First-principles data

When BaMo3Sb3 in P63/m, No. 176 is calculated with DFT (r2SCAN), the formation energy is -0.37 eV per atom.
When Pt4Si3P2S3 in R3 is calculated with hybrid DFT (HSE06), the volume is 15.9 Å³ per atom.
Experiment gives CaMgSi (Pnma) a band gap of 0.26 eV (photoemission). We ran DFT-PBE on CaMgSi (calcium magnesium silicide) in Pnma, No. 62 and found that its theoretical band gap is 0.00 eV.
We ran DFT (r2SCAN) on LuOs2Si2 in I4/mmm, No. 139 and found that its magnetic moment is 0.00 μB per atom.
We ran DFT-PBE on ZnB2O4 (zinc metaborate) in I-4, No. 82 and found that its magnetic moment is 0.00 μB per atom.
We ran r2SCAN+rVV10 on Zr2SnSe6 in P-31m, No. 162 and found that its density is 5.46 g/cm³, its energy above competing phases is 60 meV/atom and its cohesive energy is 4.65 eV/atom.
We ran r2SCAN+rVV10 on NbVO3(OH) in P1 and found that its magnetic moment is 0.00 μB per atom.
As measured, VI2 (P-3m1) has a formation enthalpy of -251.5 kJ/mol (298 K). We ran DFT (r2SCAN) on VI2 (vanadium(II) iodide) in Pnma, No. 62 and found that its formation energy is -0.82 eV per atom.
Experiment gives CoO2 (Cm) a volume of 10.12 Å³/atom (diffraction). We ran r2SCAN+rVV10 on CdI2-type cobalt(IV) oxide (treated as non-magnetic) and found that its volume is 9.1 Å³ per atom.
When Ag3Au2Cd in P-62m, No. 189 is calculated with DFT (r2SCAN), the density is 12.94 g/cm³, the energy above competing phases is 3 meV/atom, the cohesive energy is 2.86 eV/atom and the states at Fermi level is 0.25 per eV per atom.
When Rb3Mg2PbBi3 in P2/c, No. 13 is calculated with r2SCAN+rVV10, the volume is 37.5 Å³ per atom.
We ran DFT (r2SCAN) on BaMg2F6 in P63/mcm, No. 193 and found that its volume is 14.9 Å³ per atom.
When Hf2ZrO6 in P-3m1, No. 164 is calculated with hybrid DFT (HSE06), the theoretical band gap is 5.18 eV.
When CsSr2Br5 in I4/mcm is calculated with hybrid DFT (HSE06), the theoretical band gap is 5.79 eV.
We ran r2SCAN+U on quadruple perovskite YCu3Fe4O12 in Im-3 and found that its density is 5.78 g/cm³ and its energy above competing phases is 24 meV/atom.
We ran DFT (r2SCAN) on La2AlGe2 in Immm and found that its formation energy is -0.79 eV per atom.
We ran r2SCAN+rVV10 on Ta4MoCN4 in Amm2, No. 38 and found that its density is 13.86 g/cm³, its energy above competing phases is 18 meV/atom, its cohesive energy is 7.79 eV/atom and its states at Fermi level is 0.06 per eV per atom.
We ran vdW-DF-cx on MgAl2H8 in P1 and found that its theoretical band gap is 2.96 eV.
We ran r2SCAN+U on RbNi(SO4)2 in P-3, No. 147 and found that its largest atomic moment is 1.42 μB, its magnetisation is 0.00 T and its lead of parallel spins over the best other order is -2 meV per magnetic atom.
We ran r2SCAN+rVV10 on Cs2LiCoCl6 in Pnnm, No. 58 and found that its density is 3.55 g/cm³, its energy above competing phases is -24 meV/atom and its cohesive energy is 3.42 eV/atom.
We ran r2SCAN+U fit to orders on CoICl in Cc, No. 9 (transition: Néel) and found that its mean-field Néel temperature by the fit to orders is 101 K, its Curie-Weiss temperature by the fit to orders is -100 K, its magnon bandwidth by the fit to orders is 18 meV and its magnon speed by the fit to orders is 7.1 km/s.
When NaFeO3 in R-3, No. 148 is calculated with DFT (r2SCAN), the volume is 10.9 Å³ per atom.
Experimentally, CoO (fcc, Fm-3m) has a density of 6.45 g/cm³. We ran r2SCAN+U on CoO (cobaltous oxide) in P63/mmc, No. 194 and found that its density is 6.42 g/cm³ and its energy above competing phases is 28 meV/atom.
We ran DFT (r2SCAN) on ZrIr2H7 in C2, No. 5 and found that its formation energy is -0.19 eV per atom.